Computed values

At the GGA-PBEsol level, cubic PtPdSi [F4̄3m] (remark: without LO-TO splitting) shows a top optical phonon of 331 cm-1.
According to r²SCAN, orthorhombic HfTi₂Cr [Immm] (remark: without LO-TO splitting) has a top optical phonon of 269 cm-1.
According to GGA-PBEsol, Au4Cu3 [I4/mmm] (remark: without LO-TO splitting) has a top optical phonon of 218 cm-1.
As measured, SiO2 (rutile (stishovite), P42/mnm) has a highest zone-centre phonon of 967 cm⁻¹ (Raman scattering). According to r²SCAN, hexagonal silicon dioxide [P6₃22] (remark: without LO-TO splitting) has a top optical phonon of 1269 cm-1.
According to HSE06, orthorhombic ScAuC₂ [Amm2] (remark: without LO-TO splitting) has a top optical phonon of 1556 cm-1.
At the PET-OMat-S+D3(BJ) (machine-learned potential) level, monoclinic Bi₄SOSe₂Cl₄ [Cm] (+1.5% uniaxial strain along [001]) (remark: doubtful: it relaxed to a cell whose proportions differ from the given one's by over 8%; without LO-TO splitting) shows a top optical phonon of 423 cm-1.
In the lab, BeTe (F-43m) shows a highest zone-centre phonon of 461 cm⁻¹ (film, Raman scattering). At the PET-OMat-S (machine-learned potential) level, B3 beryllium telluride (-2.25% uniaxial strain along [110]) (remark: without LO-TO splitting) shows a top optical phonon of 473 cm-1.
At the LDA level, cubic NaCdCl₃ [Pm3̄m] (remark: without LO-TO splitting) shows a top optical phonon of 289 cm-1.
At the PET-OMat-S (machine-learned potential) level, cubic Sc₃FeO [Pm3̄m] (-1% biaxial strain in the (111) plane) (remark: without LO-TO splitting) shows a top optical phonon of 452 cm-1.
According to GGA-PBEsol, CdHgS2 [I-42d] (+1.5% biaxial strain in the (100) plane) (remark: without LO-TO splitting) has a top optical phonon of 282 cm-1.
At the GGA-PBEsol level, tetragonal LaAgTe [P4/nmm] (+1.5% uniaxial strain along [100]) (remark: without LO-TO splitting) shows a top optical phonon of 147 cm-1.
According to GGA-PBEsol, monoclinic AuGaS₂ [Cc] (remark: without LO-TO splitting) has a top optical phonon of 393 cm-1.
According to PET-OMat-S (machine-learned potential), monoclinic YAlPAs [Cc] (remark: without LO-TO splitting) has a top optical phonon of 391 cm-1.
At the GGA-PBEsol level, half-Heusler HfRhSb (remark: without LO-TO splitting) shows a top optical phonon of 205 cm-1.
At the MACE-MPA-0 (machine-learned potential) level, monoclinic PbSnSSe [P2/m] (remark: without LO-TO splitting) shows a top optical phonon of 196 cm-1.
At the PET-MAD-S 1.6 (machine-learned potential) level, hexagonal Hf₄GaAlN₂ [P6̄m2] (remark: without LO-TO splitting) shows a top optical phonon of 535 cm-1.
At the MACE-MPA-0 (machine-learned potential) level, monoclinic YCuIn [C2/m] (remark: without LO-TO splitting) shows a top optical phonon of 191 cm-1.
According to PET-MAD-S 1.6 (machine-learned potential), W3TaGeSi7 [P4mm] (remark: without LO-TO splitting) has a top optical phonon of 447 cm-1.
At the GGA-PBEsol level, orthorhombic Ca₂SnTe₃ [Immm] (-1% uniaxial strain along [010]) (remark: without LO-TO splitting) shows a top optical phonon of 181 cm-1.
At the PET-MAD-S 1.6 (machine-learned potential) level, tetragonal CsRbK₂S₂ [P4mm] (remark: without LO-TO splitting) shows a top optical phonon of 190 cm-1.
According to GGA-PBEsol, tetragonal GaAl₄As₂Sb₃ [I4̄m2] (remark: without LO-TO splitting) has a top optical phonon of 352 cm-1.
According to r²SCAN, tetragonal MgTeO₄ [I4̄] (remark: without LO-TO splitting) has a top optical phonon of 869 cm-1.
According to MACE-MPA-0 (machine-learned potential), tetragonal PbGeTe₄ [I422] (remark: without LO-TO splitting) has a top optical phonon of 143 cm-1.
At the GGA-PBEsol level, rhombohedral In₃Al₂P₂Sb₃ [R3m] (-3% biaxial strain in the (0001) plane) (remark: without LO-TO splitting) shows a top optical phonon of 424 cm-1.